DFT results

| Compound | Space group | Case | Functional | V/N [Å3/atom] | observed |
|---|---|---|---|---|---|
| wurtzite indium arsenide | - | (0001)-plane biaxial strain: -1.5% | PET-OMAD-S (machine-learned potential) | 27.7 | unstrained InAs (F-43m): volume = 27.79 Å³/atom (diffraction) |
| Al2Ga2O8Si | C2/m | - | r2SCAN+D3(BJ) | 10.0 | - |
| NbO4Ti | P-4m2 | under 3 GPa | PET-OMat-S (machine-learned potential) | 10.4 | - |
| TiVGe2Si2 | F222 | -0.8% uniaxial strain along [100] | GGA-PBE | 14.4 | - |